Calculated properties

lanthanum copper oxyselenide (LaCuOSe) [P4/nmm], +3% biaxial strain in the (001) plane by GW (G₀W₀@PBE) → calculated bandgap energy 2.33 eV [measured: unstrained LaCuOSe (ZrCuSiAs type, P4/nmm): band gap = 2.8 eV]
AgIn [P4/mmm], +3.6% biaxial strain in the (001) plane by PET-OMat-S (machine-learned potential) → lowest optical phonon frequency at Γ (imaginary shown as negative) 70.76 cm⁻¹
Mo4SSe7 [P3m1], -1.6% biaxial strain in the (0001) plane by PBE+D3(BJ) → conduction-band effective mass 0.52 mₑ
TaNiAl [Cmmm] by PBEsol → volumetric mass density 10.45 g/cm³, mean nearest-neighbour distance 2.671 Å, unit cell dimension a 3.754 Å, unit-cell edge length b 11.89 Å, c-axis lattice parameter 3.800 Å, average distance from the Ni site to its 12 nearest neighbors 2.718 Å
Li4V3GaO8 [C2/m] by PBE+U → magnetization M 0.12 μ_B/atom
3C-germanium carbide, +3% biaxial strain in the (001) plane by PBE0@PBE → calculated bandgap energy 2.47 eV
sylvanite (AuAgTe4), -4.5% biaxial strain in the (100) plane by r²SCAN → volume per atom 27.6 Å³ per atom [measured: unstrained AuAgTe4 (P2/c): volume = 27.81 Å³/atom (diffraction)]
ScCu2GaO4 [P-3m1], on the lattice of ScCu2InO4 by MACE-MPA-0 (machine-learned potential) → lowest optical phonon frequency at Γ (imaginary shown as negative) 47.72 cm⁻¹
NaFeO2 [C2/m], +2.4% biaxial strain in the (100) plane by r²SCAN → maximum local spin moment 4.091 μ_B [measured: unstrained NaFeO2 (β, Pna21): ordered moment = 4.2 μB (for Fe, 290 K)]
NaFeSn2O6 [C2/c], -1.6% biaxial strain in the (001) plane by MACE-MPA-0 (machine-learned potential) (remark: not the ground state) → volume per atom 14.2 Å³ per atom
NbMo3Se8 [Pmm2], -2.25% biaxial strain in the (001) plane by GFN1-xTB (tight binding) (remark: doubtful: it relaxed to a cell whose proportions differ from the given one's by over 8%) → volume per atom 18.5 Å³ per atom
cubic CaTiO3 [Pm-3m], at 4 GPa by LDA → volume per atom 10.9 Å³ per atom [measured: CaTiO3 (Pnma) at ambient pressure: volume = 11.18 Å³/atom (298 K, diffraction)]
NaHMn2O5 [Cm] by SCAN (remark: not the ground state) → magnetization M 0.70 μ_B/atom
Sn4PtSe10 [P-3m1], +2% uniaxial strain along [11-20] by r2SCAN+rVV10 → E(ε) − E(0) 3.148 meV/atom, longitudinal stress in uniaxial tension (+) or compression (−) 1.939 GPa
ZrSi5C6 [P31m] by PBEsol → conduction-band effective mass 0.55 mₑ
CrVO3 [R3c], +3% shear strain between [1-100] and [11-20] by PET-OMat-S (machine-learned potential) → E(ε) − E(0) 2.290 meV/atom, shear stress σs 2.398 GPa
SnPtS4 [Imma] by PBEsol → volume per atom 21.9 Å³ per atom
ScTiO3 [R-3c] by LDA → magnetization M 0.15 μ_B/atom
CdZn3Te4 [P-43m] by LDA → VRH Poisson's ratio 0.338, polycrystalline P-wave velocity 3.740 km/s, isotropic aggregate VS 1.849 km/s, Debye temperature from elastic wave velocities 202.7 K
FeMn2CSn [P4/mmm] by LDA (remark: doubtful: it includes the strain energy of another functional's geometry) → ΔHf -0.06 eV per atom
ScGa2AlO6 [R3] by PBEsol (remark: doubtful) → directionally averaged hole effective mass (harmonic mean) 2.314 mₑ
silicon(IV) oxide (SiO2) [P6_222] by r²SCAN → volume per atom 13.8 Å³ per atom [measured: volume = 13.23 Å³/atom (diffraction)]
LaHfPt2 [Amm2] by SCAN (remark: doubtful: it includes the strain energy of another functional's geometry) → ΔHf -1.20 eV per atom
brunogeierite (GeFe2O4), no spin by PBE (remark: doubtful) → electronic DOS in a window of about ±0.4 eV centered on the Fermi energy 0.830 states/eV per atom